Formula & Symmetry & Functional & Volume per atom [Å3/atom] & observed \\
\hline
TiSi2O6 & C222 & PBE & 16.0 & - \\
HfTiZr2O8 & C222 & PBE+U & 13.8 & - \\
Sn4TeS3Se4 & P3m1 & r²SCAN+D3(BJ) & 26.1 & - \\
Ti3VMn4B4 & Amm2 & SevenNet-l3i5 (machine-learned potential) & 10.0 & - \\
wurtzite ZnO & P63mc & PBE & 12.3 & volume = 11.80 Å³/atom (diffraction) \\
Sr4As2O & I4/mmm & SevenNet-0 (machine-learned potential) & 28.0 & - \\
InS & Fm-3m & LDA & 21.3 & InS (Pnnm): volume = 23.29 Å³/atom (diffraction) \\
dinickel silicide & Fmmm & PBEsol & 10.6 & Ni2Si (P63/mmc): volume = 10.22 Å³/atom (diffraction) \\
Nb8FeCoSi2 & P422 & MACE-MPA-0 (machine-learned potential) & 16.2 & - \\
TiW2VO8 & Cm & PET-OMat-S (machine-learned potential) & 13.5 & - \\
zirconium titanate & I-4m2 & PBE & 13.1 & - \\
HfVO4 & I-4m2 & MACE-MPA-0 (machine-learned potential) & 12.8 & - \\
barium metagermanate & P212121 & rigid-ion Morse (force field) & 17.6 & - \\
chalcopyrite copper aluminium disulphide & - & PBE+D3(BJ) & 18.2 & volume = 18.57 Å³/atom (diffraction) \\
BaSrTiNbO6 & F-43m & MACE-MPA-0 (machine-learned potential) & 13.4 & - \\
Ga2SeS & P-3m1 & PBEsol+D3(BJ) & 21.9 & - \\